formula	symmetry	case	method	remark	result	observed
rhombohedral Y₂Sc₃In₂N₇	R3m	-	r2SCAN	-	lowest optical phonon at the zone centre (negative if imaginary) 64.76 cm⁻¹; mean electronic relative permittivity 8.516; long-wavelength refractive index (mean over directions) 2.918	-
tetragonal BiSbO₄	I4₁/a	-	MACE-MPA-0 (machine-learned potential)	-	lowest optical phonon at the zone centre (negative if imaginary) 52.94 cm⁻¹	-
monoclinic Na₂Ag₂Br₃I	C2	-	TASK	-	electron effective mass 0.46 m_e	-
tetragonal Fe₂CrCSn	P4/mmm	+1.5% axial strain in the [001] direction	r2SCAN+rVV10	-	magnetic moment 1.34 μB/atom	-
BeCdHg3Te5	P1	-	PBEsol	-	formation energy -0.22 eV/atom	-
zircon-type HfSiO₄	-	+2% biaxial strain parallel to (110), zero out-of-plane strain	HSE06+BSE	-	binding energy of the lowest direct exciton 1.018 eV; energy of the lowest bright exciton 6.347 eV; refractive index at 589 nm with excitons 2.021	-
tetragonal MgZnO₂	P4̄m2	(001) biaxial strain, ε = -1.5%	r2SCAN	-	strain normal to the (001) plane 2.120 %	-
cubic MgHfNi₂	Fm3̄m	-	SevenNet-0 (machine-learned potential)	-	volume 14.9 Å³/atom	-
monoclinic As₂OSe₂	P2₁	-	rVV10	-	formation energy -0.47 eV/atom	-
tetragonal UNI	P4/nmm	-	rVV10	-	formation energy -1.61 eV/atom	-
Sc3CoAl3Ge2	P-62m	+0.5% biaxial strain in the (10-10) plane	r2SCAN	-	lowest optical phonon at the zone centre (negative if imaginary) 171.8 cm⁻¹	-
Sc2Te	P-3m1	-	MACE-MPA-0 (machine-learned potential)	-	volume 26.3 Å³/atom	-
orthorhombic Ca₂NiPtGa	Imm2	P = 6 GPa	HSE06	-	calculated band gap 0.00 eV	-
SrNiAu2	R3m	-	r2SCAN	without LO-TO splitting	highest zone-center phonon 198 cm-1	-
orthorhombic Zn₂InPN₄	Pmn2₁	-	r2SCAN	-	volume 11.5 Å³/atom	-
MgRh2PdB	P4/mmm	-	PBEsol	-	elastic constant C33 347.3 GPa; elastic constant C44 52.43 GPa; Drude plasma energy (mean over directions) 3.819 eV; Drude plasma energy (in the basal plane) 3.911 eV; Drude plasma energy (along c) 3.627 eV; resistivity times mean free path, ρλ (mean over directions) 10.50 10⁻¹⁶ Ω m²	-
rhombohedral MoV₂S₆	R3̄	+0.8% axial strain in the [112̄0] direction	rVV10	-	lowest optical phonon at the zone centre (negative if imaginary) -38.76 cm⁻¹	-
TlAgTe	P-6m2	-	r2SCAN	-	formation energy -0.24 eV/atom	TlAgTe (Pnma): formation enthalpy = -62.8 kJ/mol (298 K, EMF)
beta-MoB	Cmcm	+0.8% biaxial strain in the (001) plane	r2SCAN	-	volume 10.4 Å³/atom	unstrained MoB (I41/amd): volume = 10.23 Å³/atom (diffraction)
trigonal ZrVNb₂N₄	P3m1	lattice fixed to that of ZrTaNb₂N₄	r2SCAN	-	resistivity at 300 K 55.0 μΩ cm	-
hexagonal LaIr₃Pt₂	P6/mmm	-	optB88-vdW	-	volume 18.5 Å³/atom	-
monoclinic Nb₄Co₃Ir₅	P2/m	-	PET-OMat-S (machine-learned potential)	doubtful: the cell and its end members may not have kept one structure	energy of mixing from NbCo2 and NbIr2 in the Fd-3m structure -85.42 meV/atom	-
monoclinic Li₂Zn₂AsP	Cm	+1.2% axial strain in the [100] direction	SevenNet-l3i5 (machine-learned potential)	-	energy relative to the unstrained cell 0.621 meV/atom; uniaxial stress, positive in tension 1.032 GPa	-
In5Al2P4As3	R3m	-	r2SCAN+D4	-	volume 25.0 Å³/atom	-